{"compound": "SnCrO2", "space_group": "P63/mmc", "method": "HSE06", "sizes of the largest moments within atomic spheres (Cr) [μB]": 2.52}
{"compound": "C3HF6KO4S2", "space_group": "C2/c", "observed": "volume = 14.00 Å³/atom (294 K, diffraction)", "method": "r²SCAN+rVV10", "volume [Å³ per atom]": 13.0}
{"compound": "AgCeFr2Br6", "space_group": "Fm-3m", "method": "r²SCAN+U", "net magnetic moment [μB per atom]": 0.10}
{"compound": "AlInMgO4", "space_group": "P4122", "method": "r2SCAN", "field gradient Vzz (Mg) [×10²¹ V/m²]": -0.95, "field gradient's asymmetry (Mg)": 0.39, "quadrupole coupling size (Mg) [MHz]": 4.56, "highest NQR line (Mg) [MHz]": 1.33, "field gradient Vzz (In) [×10²¹ V/m²]": 3.19, "field gradient's asymmetry (In)": 0.78}
{"compound": "CdIn6Br8", "space_group": "R-3", "method": "r²SCAN+rVV10", "field gradient Vzz (Cd) [×10²¹ V/m²]": 0.33, "field gradient's asymmetry (Cd)": 0.00, "field gradient Vzz (In) [×10²¹ V/m²]": -3.97, "field gradient's asymmetry (In)": 0.48, "quadrupole coupling size (In) [MHz]": 74.2, "highest NQR line (In) [MHz]": 12.1}
{"compound": "PuPa2Sr3As6", "space_group": "C2/m", "method": "r²SCAN+rVV10", "nearest neighbours (Pa–As) [Å]": 2.88, "nearest neighbours (Pu–As) [Å]": 2.97, "nearest neighbours (Sr–As) [Å]": 3.10}
{"compound": "La3O7P", "space_group": "C2/m", "method": "r²SCAN shifted to the HSE06 gap", "refractive index at long wavelengths": 1.83, "electronic permittivity": 3.36, "refractive index at 589 nm": 1.86, "birefringence at long wavelengths": 0.038, "birefringence at 589 nm": 0.040, "Abbe number": 48}
{"compound": "RhTa2Te6", "space_group": "C2/m", "method": "r²SCAN+rVV10", "field gradient Vzz (Rh) [×10²¹ V/m²]": -3.60, "field gradient's asymmetry (Rh)": 0.20, "field gradient Vzz (Ta) [×10²¹ V/m²]": 14.5, "field gradient's asymmetry (Ta)": 0.69, "quadrupole coupling size (Ta) [MHz]": 1110, "highest NQR line (Ta) [MHz]": 226}
{"compound": "Rb2TiSeS2", "space_group": "P-1", "method": "HSE06", "calculated least direct gap [eV]": 2.38, "calculated band gap with spin-orbit coupling [eV]": 2.34}
{"compound": "TlRb3S3", "space_group": "C2/m", "method": "r²SCAN+rVV10", "hole mass (along [101]) [m_e]": 1.8, "hole mass (along b) [m_e]": 11, "hole mass (at 9° from [10−1]) [m_e]": 23}
{"compound": "AlAu2Te3", "space_group": "Cc", "method": "r²SCAN+rVV10", "mean Bader charge (Au) [e]": -0.25, "mean Bader charge (Al) [e]": 1.92, "mean Bader charge (Te) [e]": -0.48}
{"compound": "Y2Pt3Ge", "space_group": "R-3m", "method": "r2SCAN", "electrons per atom (filled shells, Y 4d)": 2.1, "band centre from the Fermi level (filled shells, Y 4d) [eV]": -3.04, "electrons per atom (filled shells, Pt 5d)": 8.9, "band centre from the Fermi level (filled shells, Pt 5d) [eV]": -3.96, "electrons per atom (filled shells, Ge 4s)": 1.4, "band centre from the Fermi level (filled shells, Ge 4s) [eV]": -9.53}
{"compound": "Sc3FeAl3Ge2", "space_group": "P-62m", "method": "r2SCAN", "volume [Å³ per atom]": 17.0}
{"compound": "CdHf(BO3)2", "space_group": "R-3", "method": "r2SCAN", "nearest neighbours (B–O) [Å]": 1.38, "nearest neighbours (Hf–O) [Å]": 2.08, "nearest neighbours (Cd–O) [Å]": 2.33}
{"compound": "Sn2Rh4Mg", "space_group": "R-3m", "method": "r2SCAN", "mean Bader basin volume (Mg) [Å³]": 4.9, "mean Bader basin volume (Rh) [Å³]": 19.9, "mean Bader basin volume (Sn) [Å³]": 16.2}
{"compound": "Er(IO3)3", "space_group": "P21/c", "method": "r2SCAN", "volume [Å³ per atom]": 15.2}
{"compound": "UTl2Br8", "space_group": "C2/m", "method": "HSE06", "calculated band gap [eV]": 0.00}
{"compound": "TiFr2S3", "space_group": "Cmcm", "method": "r2SCAN", "r2SCAN gap without the coupling [eV]": 1.58}
{"compound": "HgFrPo", "space_group": "Immm", "method": "r²SCAN+rVV10 shifted to the HSE06 gap", "refractive index at 589 nm (along a)": 3.20, "refractive index at 589 nm (along b)": 2.45, "refractive index at 589 nm (along c)": 2.84}
{"compound": "PtNiFe6", "space_group": "Cmmm", "method": "r2SCAN", "width of hyperbolic range [eV]": 0.00, "mean interband ε2 from 800 to 2500 nm": 41}
{"compound": "CrNiPt2", "space_group": "P4/mmm", "method": "r2SCAN", "sizes of spin moments (with spin-orbit coupling, Cr) [μB]": 2.96, "sizes of spin moments (with spin-orbit coupling, Ni) [μB]": 0.72, "net spin moment (with spin-orbit coupling) [μB per formula unit]": 3.87}
{"compound": "double perovskite UMgBa2O6", "method": "r2SCAN", "bulk over shear modulus": 1.86, "longitudinal sound speed [km/s]": 5.29, "transverse sound speed [km/s]": 2.96, "mean sound speed [km/s]": 3.29, "Debye temperature [K]": 400, "minimum lattice thermal conductivity [W/(m K)]": 1.0}
{"compound": "IrH2Br6", "space_group": "C2/c", "method": "HSE06", "calculated least direct gap [eV]": 0.96}
{"compound": "Co3SrSi7", "space_group": "R-3c", "method": "r2SCAN", "nearest neighbours (Co–Si) [Å]": 2.32, "nearest neighbours (Sr–Co) [Å]": 2.99}